Measurements on AlN (F-43m) find a smallest direct gap of 5.93 eV (film, spectroscopic ellipsometry). According to GW (G₀W₀@PBE), zinc-blende AlN has a computed direct gap E_g,dir of 5.568 eV. According to HSE06@PBE, a nanosheet of GeTe has a computed direct gap E_g,dir of 1.031 eV. According to PBE+D4, InAgSeS [I2_12_12_1] (+2% biaxial strain in the (010) plane) (remark: doubtful: the gap is so narrow that the bands may be crossed or inverted) has a computed direct gap E_g,dir of 0.082 eV. According to mBJ, Sr3Mo2O9 [R-3c] has a computed direct gap E_g,dir of 3.607 eV.